Mn3Co3Ni2 (space group Immm) by GGA-PBEsol -> spin polarisation near the Fermi level 33.72 %, isotropic shear modulus μ (Hill approximation) 78.17 GPa, Young's modulus (Voigt–Reuss–Hill average) 207.6 GPa, maximum spin magnetic moment on a single atom 2.638 Bohr magnetons, VRH Poisson's ratio 0.328, longitudinal wave velocity of the polycrystalline aggregate 5.907 km/s
La2DyAg (space group I4/mmm) by HSE12 -> electronic DOS in a window of about ±0.2 eV centered on the Fermi energy 0.830 states/eV per atom, spin polarisation near the Fermi level 5.54 %, maximum spin magnetic moment on a single atom 5.187 Bohr magnetons
La2YNi9 (space group R-3m), strained +2.25% in shear between [0001] and [1-100] by GGA-PBEsol -> calculated VBM–CBM gap 0.00 eV
MnTe2 (space group Cmce), +1.6% equibiaxial strain in (001) by DFT-LDA -> electronic DOS in a window of about ±0.2 eV centered on the Fermi energy 0.746 states/eV per atom, spin polarisation near the Fermi level -49.60 %, maximum spin magnetic moment on a single atom 2.368 Bohr magnetons, strain energy 3.138 meV/atom, average in-plane stress (tensile positive) 1.289 GPa [experiment: unstrained MnTe2 (cubic, Pa-3): ordered moment 5 μB (for Mn, 4.2 K)]
NaLa2TaO6 (space group P2_1/c), -1.5% equibiaxial strain in (001) by r²SCAN -> mean atomic volume 13.7 Å³/atom
TlNiAlF6 (space group P312) by PBEsol+DMFT -> maximum PM-phase persistent d-shell moment 1.934 Bohr magnetons, largest unscreened (instantaneous) d-shell local moment 1.950 Bohr magnetons
ZrRuFeSn (space group P-43m) by GGA-PBEsol -> calculated VBM–CBM gap 0.00 eV
Zr5NbSi4 (space group P4/m) by PET-OMAD-S (machine-learned potential) -> isotropic shear modulus μ (Hill approximation) 76.43 GPa, Young's modulus (Voigt–Reuss–Hill average) 191.4 GPa, elastic modulus C11 237.8 GPa, elastic modulus C12 79.22 GPa, elastic modulus C13 88.51 GPa, elastic modulus C33 179.3 GPa
Mg3SnSeTe3 (space group R3m) by MACE-MPA-0 (machine-learned potential) (remark: without LO-TO splitting) -> highest optical phonon frequency at Γ 235 cm^-1
marcasite FeTe2 (space group Pnnm) by WC -> mean atomic volume 21.1 Å³/atom [experiment: volume 21.44 Å³/atom (diffraction)]
cubic K2SnCl6 by DFT-LDA -> calculated VBM–CBM gap 1.92 eV
Li8Zn (space group I4/mmm) by DFT-LDA (remark: doubtful: it includes the strain energy of another functional's geometry) -> ΔEf -0.04 eV atom⁻¹